crystal & symmetry & case & method & remark & result & measured \\
\hline
Fe$_2$InNb & Fm$\bar{3}$m & biaxial ε$_∥$ = +2%, (110) plane & DFT-r2SCAN & doubtful: the gap is so narrow that the bands may be crossed or inverted & calculated E$_g$^dir 0.159 eV & - \\
Ti4Mo3Cu & Pmmm & - & DFT-PBEsol & - & volume per atom 15.0 Å³ per atom & - \\
AlFeO$_3$ & Amm2 & - & DFT-r2SCAN & not the ground state & max. atomic spin moment m$_s$ 3.887 Bohr magnetons & - \\
HfNi$_2$Si$_2$ & I4/mmm & - & HSEsol & - & volume per atom 13.1 Å³ per atom & - \\
BiRbSTe & R3m & - & DSH & - & calculated E$_g$^dir 2.223 eV & - \\
AgMo & P2$_1$/m & - & DFT-r2SCAN & - & resistivity ρ at 300 K 17.6 μΩ cm & - \\
NiPd5Ag2 & P2/m & on the lattice of Pd5PtAg2 & DFT-PBEsol & - & minimum optical phonon frequency ω$_{min}$ at the Γ point (imaginary modes negative) 57.51 cm^-1 & - \\
BaLa$_2$O$_6$Ti & C2/m & - & DFT-PBEsol & - & m$_h$* (harmonic average over directions) 1.740 m₀ & - \\
CuInMg$_2$S$_4$ & I$\bar{4}$2m & - & DFT-r2SCAN & doubtful & m$_h$* (harmonic average over directions) 0.819 m₀ & - \\
NbPt$_2$Rh$_2$VZn$_2$ & C222 & - & DFT-PBEsol & - & minimum optical phonon frequency ω$_{min}$ at the Γ point (imaginary modes negative) 92.31 cm^-1 & - \\
full-Heusler Co$_2$ScSn & - & pressure: 5 GPa & DFT (LDA) & - & DOS within ~0.2 eV of E$_F$ 0.513 states/eV per atom; ⟨v$_F$⟩ 3.324 10⁵ m/s; spin polarisation near the Fermi level 42.09 %; max. atomic spin moment m$_s$ 0.568 Bohr magnetons & Co2ScSn (Fm-3m) at ambient pressure: ordered moment = 0.55 μB (for Co, magnetization at 5 K) \\
CPSb$_2$Zr$_4$ & P$\bar{3}$m1 & - & DFT-r2SCAN & - & resistivity ρ at 300 K 61.3 μΩ cm & - \\
Al$_2$Mo & P4/mmm & - & MS-B86bl & - & DOS within ~0.2 eV of E$_F$ 0.476 states/eV per atom; ⟨v$_F$⟩ 4.263 10⁵ m/s & - \\
BeTe$_2$Zn & P$\bar{4}$m2 & - & LDA+U & - & calculated bandgap 1.64 eV & - \\
Al$_2$B$_3$P$_4$Sb & R3m & lattice fixed to that of Al$_2$B$_3$P$_4$As & DFT-PBEsol & - & minimum optical phonon frequency ω$_{min}$ at the Γ point (imaginary modes negative) 58.46 cm^-1 & - \\
ClH$_4$K$_5$ & Immm & lattice fixed to that of Rb$_5$H$_4$Cl & DD-PBE0 & - & calculated E$_g$^dir 6.385 eV & - \\